Formula, Space group, System, Functional, Result, measured
Ge1 Sc1, Fm-3m, -, LDA, density 4.986 g/cm³; mean distance to the nearest neighbour 2.695 Å; lattice constant a 5.390 Å; mean distance from the Sc site to its 6 nearest neighbours 2.695 Å, -
Al1 B3 In2 N6, P31m, -, PBEsol, density 5.372 g/cm³; mean distance to the nearest neighbour 1.682 Å; lattice constant a 5.156 Å; lattice constant c 5.009 Å; mean distance from the B site to its 4 nearest neighbours 1.722 Å, -
N1 Sc1, P-6m2, -, PBE, density 4.150 g/cm³; mean distance to the nearest neighbour 2.283 Å; lattice constant a 3.105 Å; lattice constant c 2.826 Å; shortest distance from Sc to another atom 2.283 Å, "N1 Sc1 (cubic, Fm-3m): density 4.21 g/cm³ (theoretical (fully dense) density)"
Ca2SbI, P3m1, -, PBEsol, density 3.617 g/cm³; mean distance to the nearest neighbour 3.079 Å; lattice constant a 4.656 Å; lattice constant c 8.042 Å; mean distance from the Ca site to its first shell of neighbours 3.155 Å, -
Ag1 Cr1 Se1 Te1, R3m, under an applied pressure of 8 GPa, PBEsol, density 7.351 g/cm³; mean distance to the nearest neighbour 2.450 Å; shortest distance from Ag to its first shell of neighbours 2.568 Å; change in volume -21.03 %, -
Hf1 Pt1 Ru1 Si2, I-4m2, -, PBEsol, density 11.59 g/cm³; mean distance to the nearest neighbour 2.455 Å; lattice constant a 3.929 Å; lattice constant c 9.854 Å; mean distance from the Pt site to its 4 nearest neighbours 2.373 Å, -
C1 Pb2 Si1, Cm, -, r2SCAN, density 8.659 g/cm³; mean distance to the nearest neighbour 2.226 Å; lattice constant a 19.80 Å; lattice constant b 3.337 Å; lattice constant c 5.438 Å; β of the conventional cell 104.0 °, -
Pd2 Si2 Sr1, I4/mmm, -, r2SCAN, density 6.386 g/cm³; mean distance to the nearest neighbour 2.644 Å; lattice constant a 4.309 Å; lattice constant c 9.991 Å; mean distance from the Si site to its 5 nearest neighbours 2.492 Å, a = 4.31 Å
ScAlO3, P63/mmc, -, r2SCAN, density 3.850 g/cm³; mean distance to the nearest neighbour 1.913 Å; lattice constant a 3.220 Å; lattice constant c 11.52 Å; mean distance from the Al site to its 5 nearest neighbours 1.861 Å, "ScAlO3 (perovskite, Pnma): density 4.28 g/cm³"
K3 O4 V1, I-42m, -, r2SCAN, density 2.398 g/cm³; mean distance to the nearest neighbour 2.066 Å; lattice constant a 5.595 Å; lattice constant c 10.27 Å; mean distance from the K site to its 4 nearest neighbours 2.641 Å, "a = 5.93, c = 8.11 Å (β, powder, X-ray diffraction)"
C2 Mo1 V1, R-3m, -, PBEsol, density 7.494 g/cm³; mean distance to the nearest neighbour 2.098 Å; lattice constant a 2.991 Å; lattice constant c 14.66 Å; mean distance from the V site to its 6 nearest neighbours 2.079 Å, -
Ag2 Al1 Li1, Fm-3m, -, PBEsol, density 6.833 g/cm³; mean distance to the nearest neighbour 2.701 Å; lattice constant a 6.238 Å; mean distance from the Al site to its 8 nearest neighbours 2.701 Å, a = 6.316 Å (diffraction)
In1 Na1 O8 W2, P2, -, PBEsol, density 7.193 g/cm³; mean distance to the nearest neighbour 1.906 Å; lattice constant a 4.951 Å; lattice constant b 5.844 Å; lattice constant c 5.056 Å; β of the conventional cell 91.20 °, In1 Na1 O8 W2 (P2/c): density 7.13 g/cm³
K1 Na2 S3, Amm2, -, PBE, density 1.939 g/cm³; mean distance to the nearest neighbour 2.564 Å; lattice constant a 5.642 Å; lattice constant b 13.72 Å; lattice constant c 8.021 Å; mean distance from the K site to its 6 nearest neighbours 3.140 Å, -
CrFe2Ni, P4mm, -, PBE, density 8.164 g/cm³; lattice constant a 2.438 Å; lattice constant c 7.613 Å; mean distance from the Cr site to its 12 nearest neighbours 2.522 Å, -
Cu1 S2, P63/mmc, -, PBE+D3(BJ), density 4.074 g/cm³; mean distance to the nearest neighbour 2.243 Å; lattice constant a 3.657 Å; lattice constant c 8.985 Å; shortest distance from Cu to another atom 2.376 Å, "Cu1 S2 (pyrite type, Pa-3): density 4.24 g/cm³"